First-principles data

Formula, Symmetry, Case, measured, Theory, Remark, Atomic volume [Å3/atom]
Cd5Mg2STe6, Cm, -, -, PET-OMat-S+D3(BJ) (machine-learned potential), -, 32.5
CrBiO₃, #221, -, "CrBiO3 (C2/c): volume 11.78 Å³/atom (7 K, diffraction)", r²SCAN, not the ground state, 11.5
CaAg2Ge2, I4/mmm, +4.5% biaxial strain in the (001) plane, unstrained CaAg2Ge2 (I4/mmm): volume 20.49 Å³/atom (diffraction), PBEsol, -, 20.7
rutile MnO₂, -, (001) in-plane biaxial strain of +1.5%, unstrained MnO2 (P42/mnm): volume 9.25 Å³/atom (diffraction), HSE06, -, 9.3